Simulation summary

Q: What does PBE give for rhombohedral CSiTiV [R3m, no. 160] (P = 6 GPa)?
A: The computed band-gap energy is 0.00 eV.

Task: estimate the MACE-MPA-0 (machine-learned potential) result for monoclinic yttrium hafnium titanium oxide (Y2HfTiO7) [C2/m, no. 12] (C2/m ordering, 100% unlike pairs).
Answer: compression modulus 113 GPa

Q: What does SevenNet-l3i5 (machine-learned potential) give for monoclinic tin lead sulfide (SnPb3S4) [Pm, no. 6] (remark: doubtful: it includes the strain energy of another functional's geometry)?
A: The E_f is -0.51 eV atom⁻¹.

Q: What does r²SCAN give for PtAu [Pm-3m]?
A: The E_f is 0.12 eV atom⁻¹.

Q: What does PBEsol give for orthorhombic cadmium manganese telluride (Cd3MnTe4) [Pmm2, no. 25] ((001)-plane biaxial strain: +4.5%, cell clamped out of plane)?
A: The net magnetic moment μ is 0.00 μB per atom.

Task: estimate the PBE result for cubic CoCu2 intermetallic [Fm-3m, no. 225] (remark: doubtful: it includes the strain energy of another functional's geometry).
Answer: E_f 0.73 eV atom⁻¹

Q: What does vdW-DF2 give for orthorhombic BC2N [P2221, no. 17] (P = 2 GPa)?
A: The computed band-gap energy is 2.63 eV.
Experiment gives BC2N (phase not stated) at ambient pressure a band gap of 2.0 eV.

Q: What does GFN1-xTB (tight binding) give for rhombohedral C7HfSi6 [R3m, no. 160] (remark: doubtful)?
A: The electron effective mass is 8.81 mₑ.

Task: estimate the PBEsol result for a sheet of CNb2O2.
Answer: near-Fermi-level density of states (DOS, window half-width ≈ 0.2 eV) 0.199 states/eV per atom

Q: What does SevenNet-l3i5 (machine-learned potential) give for Mg3ScGaO6 [R3m]?
A: The E_f is -2.67 eV atom⁻¹.

Q: What does PET-OMAD-S (machine-learned potential) give for trigonal AlGaNP [P3m1, no. 156] (ε_biax = -1% in the (10-10) plane)?
A: The volume per atom is 15.3 Å3/atom.

Q: What does non-SCC DFTB (tight binding) give for tetragonal silica [I-4m2, no. 119] (ε_biax = +0.75% in the (100) plane)?
A: The energy relative to the unstrained structure is 0.838 meV per atom and the mean in-plane normal stress in the tension-positive convention is 0.901 GPa.

Q: What does HSE06 give for Li3VTe3S [R3m]?
A: The computed direct band gap is 2.238 eV.

Task: estimate the LDA result for YMnGa [P4/nmm].
Answer: near-Fermi-level density of states (DOS, window half-width ≈ 0.2 eV) 0.899 states/eV per atom, spin polarization P close to the Fermi level -39.97 % and maximum site-projected spin moment 2.763 Bohr magnetons

Task: estimate the PBEsol result for a sheet of AsBrW (remark: doubtful).
Answer: CBM depth below vacuum 5.14 eV

Q: What does RPBE give for hexagonal titanium nitride [P63/mmc, no. 194] (lattice parameters set to ZrN values)?
A: The near-Fermi-level density of states (DOS, window half-width ≈ 0.2 eV) is 0.486 states/eV per atom.

Task: estimate the rev-vdW-DF2 result for GeSi2C2Sn [P3m1].
Answer: volume per atom 15.3 Å3/atom

Q: What does r²SCAN give for LaHg2 [P6/mmm] (-3% biaxial strain in the (0001) plane)?
A: The frequency of the lowest Γ-point optical mode (negative values denote imaginary frequencies) is 43.82 1/cm.

Q: What does PBE0 give for tetragonal ordered GaP0.2As0.8 [I-4, no. 82] (ε_biax = -1.5% in the (001) plane)?
A: The computed direct band gap is 2.021 eV.
In the lab, GaP0.2As0.8 (alloy, F-43m) shows a band gap of 1.67 eV (polycrystal, 1e+17 carriers per cm³, 300 K, direct, electroreflectance).

Q: What does PET-OMAD-S (machine-learned potential) give for a sheet of ordered Sn0.5Ge0.5Se (in-plane εxx = εyy = +4%) (remark: without LO-TO splitting)?
A: The highest Γ-point phonon frequency is 225 1/cm.

Task: estimate the PBEsol result for rock salt hafnium nitride (P = 4.5 GPa).
Answer: near-Fermi-level density of states (DOS, window half-width ≈ 0.2 eV) 0.305 states/eV per atom, average vF 10.94 10⁵ m/s, unscreened plasma energy averaged over polarisation directions 9.241 eV and orientation-averaged ρλ product 6.561 10⁻¹⁶ Ω m²
Measurements on HfN (Fm-3m) find a plasma energy of 8.01 eV (film, 295 K, Drude-Lorentz fit to published optical spectra).

Task: estimate the LDA result for BiSeBr [Pnma] (-1.6% uniaxial strain along [100]).
Answer: energy relative to the unstrained structure 0.305 meV per atom and σ (uniaxial, tension positive) -0.215 GPa

Task: estimate the PBE result for CoPtNi2Si4 [Pm] (+2% biaxial strain in the (010) plane, other dimensions held).
Answer: mean nearest-neighbour distance 2.331 Å, shortest bond length from Co to its first coordination sphere 2.297 Å and maximum first-shell Co–neighbour separation r_max 2.880 Å

Q: What does r²SCAN give for tetragonal PtRh3CuAl3 intermetallic [P4mm, no. 99] (remark: doubtful: it includes the strain energy of another functional's geometry)?
A: The E_f is -0.92 eV atom⁻¹.